Formula & Space group & Method & Remark & Average volume per atom [Å³ per atom] & observed \\
\hline
Mg2NiO3 & P-3m1 & MACE-MPA-0 (machine-learned potential) & - & 10 & - \\
Mg-Ag-Cu compound Mg$_4$AgCu & I422 & r2SCAN & - & 19 & - \\
Ta2Nb3Ni & R-3m & HSE12 & - & 17 & - \\
Al$_4$Co$_4$Ni$_4$CuAg$_3$ & Immm & HSE06 & doubtful: it relaxed to a cell whose proportions differ from the given one's by over 8% & 13 & - \\
LaYSc$_2$Cu$_4$O$_8$ & C2/m & MACE-MPA-0 (machine-learned potential) & - & 15 & - \\
InSO3H & P-1 & SevenNet-0 (machine-learned potential) & - & 13 & - \\
SrTaNO$_2$ & I4cm & TPSS & - & 13 & - \\
Ti3Pd4 & I4/mmm & r2SCAN & - & 16 & - \\
V3CrPt12 & Im-3m & r2SCAN & - & 15 & - \\
GaAl₃Mn₃YO₁₂ & R3̄, #148 & SevenNet-0 (machine-learned potential) & not the ground state & 10 & - \\
YSc2InN4 & P2/m & r2SCAN & - & 13 & - \\
Ho-Au compound HoAu$_2$ & I4/mmm & PBEsol & - & 20 & volume = 20.15 Å³/atom (diffraction) \\
Co8P8Te5Se3 & P1 & r2SCAN+rVV10 & - & 16 & - \\
Cu$_2$Ge$_3$O$_8$ & C2/m & HSE06 & not the ground state & 10 & - \\
Mg2Hg4SeS5 & P1 & r2SCAN+rVV10+SOC & - & 25 & - \\
Ta-Ti-W-Ru compound TaTi$_4$WRu$_6$ & Imm2 & r2SCAN & - & 15 & - \\
Ba-Au-Sn compound Ba$_2$Au$_2$Sn & Immm & SevenNet-0 (machine-learned potential) & - & 32 & - \\
Cu-Ga-Sn compound Cu$_6$GaSn & P$\bar{6}$m2 & PBEsol & - & 13 & - \\
barium aluminum germanide Ba$_3$Al$_2$Ge$_2$ & Immm & PBEsol & - & 31 & - \\
Zr-Fe-Co compound Zr$_5$Fe$_4$Co & P4/mmm & PBEsol & - & 15 & - \\
CoPt3Ni3 & Imm2 & SevenNet-0 (machine-learned potential) & - & 13 & - \\
silver arsenide AgAs$_2$ & P2$_1$/c & PBEsol & - & 22 & - \\
zirconium gallium silicide Zr$_4$GaSi & P4/mcc & PBEsol & - & 19 & - \\
titanium oxide Ti$_6$O & Cmmm & PET-MAD-S 1.6 (machine-learned potential) & - & 15 & Ti6O (P-31m): volume = 15.43 Å³/atom (diffraction) \\